Calculations on an isolated sheet of SnGeSSe (+2% uniaxial strain along the shortest lattice vector, other dimensions fixed) with DFT-PBEsol yield an ionization potential of 4.83 eV.

Experimentally, Bi2O2Se (I4/mmm) at ambient pressure has a volume of 18.49 Å³/atom (diffraction). Calculations on Bi2O2Se [I4/mmm] (at 4.5 GPa) with DFT-PBE yield a volume of 18.1 Å³ per atom.

With MACE-MPA-0 (machine-learned potential), we obtain for orthorhombic NiCo$_5$Fe$_6$ [No. 47] (+1.6% uniaxial deformation along [010]) a volume of 11.7 Å³ per atom.

Calculations on rhombohedral PtMgSr$_3$O$_6$ [No. 167] (+1.6% uniaxial deformation along [1-100]) with DFT (LDA) (remark: doubtful: the differences between the cells may be largely numerical noise or rounding) yield a hole mass (harmonic mean over directions) of 1.705 m_e.

Calculations on CaTiO2S [P4/mmm] with DFT-PBE yield a shear modulus (Hill average) of 72.15 GPa, a Young's modulus (Hill average) of 180.0 GPa, an elastic constant C11 of 307.6 GPa, an elastic constant C12 of 109.8 GPa and an elastic constant C13 of 37.89 GPa.

With RPBE, we obtain for tetragonal Al$_4$La [No. 139] a density of states within about 0.2 eV of the Fermi level of 0.515 states/eV per atom.

Calculations on Fe6InO8 [Fm-3m] with PBE+U yield a lattice constant a of 9.571 Å.

With PET-MAD-S 1.6 (machine-learned potential), we obtain for trigonal GaInP$_2$ [No. 156] ((0001) in-plane biaxial strain of +2.4%) a lowest optical phonon at the zone centre (negative if imaginary) of 68.07 cm⁻¹.

Calculations on M'-TaLuO$_4$ with DFT (r2SCAN) yield a mean distance from the Lu site to its 8 nearest neighbours of 2.341 Å.

With LAK, we obtain for orthorhombic CaSrAsI [No. 25] ((001) in-plane biaxial strain of -0.5%) a volume of 45.3 Å³ per atom.

With PBE+D3(BJ), we obtain for 3C-SiC [No. 216] an energy relative to the P63mc structure of 0.43 meV/atom.

Calculations on tetragonal Zn$_2$TeSe [No. 115] ((100) in-plane biaxial strain of +1%) with DFT-PBE (remark: without LO-TO splitting) yield a highest zone-center phonon frequency of 179 cm⁻¹.

With DFT-PBE, we obtain for monoclinic WTiO$_5$ [No. 9] ((100) in-plane biaxial strain of +0.8%) a lattice constant a of 12.55 Å, a lattice constant b of 4.931 Å, a lattice constant c of 5.562 Å, a density of 6.195 g/cm³, a mean distance to the nearest neighbour of 1.819 Å and a shortest distance from W to its first shell of neighbours of 1.778 Å.

With DFT (r2SCAN), we obtain for an isolated sheet of Zr$_2$P$_2$ClBr (remark: doubtful) an ionization potential of 4.14 eV.

With DFT-PBEsol, we obtain for tetragonal Al$_2$PtIr [No. 123] a lowest optical phonon at the zone centre (negative if imaginary) of 93.33 cm⁻¹.

With MACE-MPA-0 (machine-learned potential), we obtain for Ni2Cu2InGa [P-6m2] a shear modulus (Hill average) of 36.53 GPa, a Young's modulus (Hill average) of 100.4 GPa, an elastic constant C11 of 214.1 GPa, an elastic constant C12 of 149.2 GPa, an elastic constant C13 of 56.53 GPa and an elastic constant C33 of 253.5 GPa.

With DFT-PBE, we obtain for tetragonal MgSrBr$_4$ [No. 123] a hole mass (harmonic mean over directions) of 0.833 m_e.

Calculations on hexagonal Al$_2$BN$_3$ [No. 186] with mBJ yield a mean electron effective mass of 0.39 electron masses.

With DFT (r2SCAN), we obtain for rhombohedral In$_2$Sc$_3$N$_5$ [No. 166] ((0001) in-plane biaxial strain of +1.5%) a volume of 12.1 Å³ per atom.

With DFT-PBE, we obtain for ordered CdS0.25Se0.25Te0.5 [Pm] a mean electron effective mass of 0.07 electron masses.

With HSE06@PBE, we obtain for an isolated sheet of As$_4$P$_3$Br$_3$ (+2.4% uniaxial strain along the shortest lattice vector, other dimensions fixed) a calculated smallest direct gap of 1.402 eV.

Calculations on monoclinic B$_3$AlAs$_2$Bi$_2$ [No. 8] with DFT-PBE yield a mean distance from the B site to its 4 nearest neighbours of 2.286 Å.

With HSEsol, we obtain for Ag3CuBr4 [R-3m] (on the lattice of Ag3CuCl4) a calculated smallest direct gap of 1.699 eV.

Experiment gives unstrained CdCr2S4 (normal cubic spinel, Fd-3m) an ordered moment of 3 μB (single crystal, for Cr, 2 K, SQUID magnetometry). Calculations on spinel CdCr2S4 [Fd-3m] (+2.25% biaxial strain in the (001) plane, other dimensions held) with DFT-PBE yield a largest spin moment on one atom of 2.765 μB, an energy relative to the unstrained cell of 10.54 meV/atom and a mean in-plane stress, positive in tension of 3.655 GPa.